First-principles data

formula, space group, system, method, calculated direct band gap [eV], experiment
triclinic GaInAg₂SeTe₃, #1, -, HSE, 1.094, -
hexagonal YNaO₂, #194, "[112̄0] axis strained by +2%, remaining dimensions unchanged", DSH, 7.130, -
gamma-TeO2, P212121, -, MS0, 3.451, "TeO2 (alpha-TeO2 (paratellurite), P41212): smallest direct gap 3.79 eV (powder, diffuse reflectance spectroscopy)"
Sc7GaN8, Cmmm, -, DSH, 1.543, -
HfSnO4, I-4m2, -, HSE, 5.221, -
wurtzite GaP, P63mc, -, sX-LDA, 1.796, "GaP (P63mc): band gap 2.19 eV (nanostructure, film, 10 K, photoluminescence excitation)"
orthorhombic Mg₂OS, #59, "(001) biaxial strain, ε = +0.8%", DD-PBE0, 4.869, -
CdB2GeO6, R-3, -, B1WC, 5.490, -